Calculated properties

compound, space group, system, experimental value, functional, remark, formation energy [eV/atom]
CaMoO4, "I41/amd, #141", -, "CaMoO4 (I41/a): formation enthalpy -1546 kJ/mol (298 K, Kubaschewski's thermochemical tables)", DFT (r2SCAN), -, -2.75
Cd4SSeTe2, "Pmm2, #25", -, -, DFT-PBE, -, -0.52
Si3GeSn2, P3m1, -, -, DFT-PBE, doubtful: it includes the strain energy of another functional's geometry, 0.13
Zr2WMoAl12, Pmmm, -, -, DFT-PBEsol, -, -0.34
In2Al3As5, C2, -, -, TPSS, doubtful: it includes the strain energy of another functional's geometry, -0.37
YRe2GeC, "Cmcm, #63", -, -, optB88-vdW, doubtful: it includes the strain energy of another functional's geometry, -0.32
chalcopyrite-type CuPN2, -, -, -, PBE+D3(BJ), doubtful: it includes the strain energy of another functional's geometry, -0.24
rhombohedral GeTe, -, -, "formation enthalpy -7.8 kcal/mol, or -0.169 eV/atom (298 K)", PET-OMAD-S (machine-learned potential), -, -0.10
LuScY2O6, "Cm, #8", -, -, DFT (r2SCAN), -, -3.75
PtPd5Si3, "Amm2, #38", -, -, DFT (r2SCAN), -, -0.71
Ag2CuAl, "P3m1, #156", -, -, DFT-PBE, doubtful: it includes the strain energy of another functional's geometry, -0.01
NbSeTe, "P-3m1, #164", "two-dimensional structure, 1L", -, DFT (r2SCAN), doubtful: it includes the strain energy of another functional's geometry, -0.73
Al4Sb3N, "P-43m, #215", -, -, DFT-PBE, -, -0.14
Cd6S3TeSe2, "P31m, #157", -, -, vdW-DF-cx, -, -0.57
Nb2O5, "Cm, #8", -, Nb2O5 (phase not stated): formation enthalpy -463.2 kcal/mol (298 K), DFT-PBEsol, -, -2.73
ordered InAs0.75P0.25, "Cm, #8", -, -, DFT-PBE, -, -0.24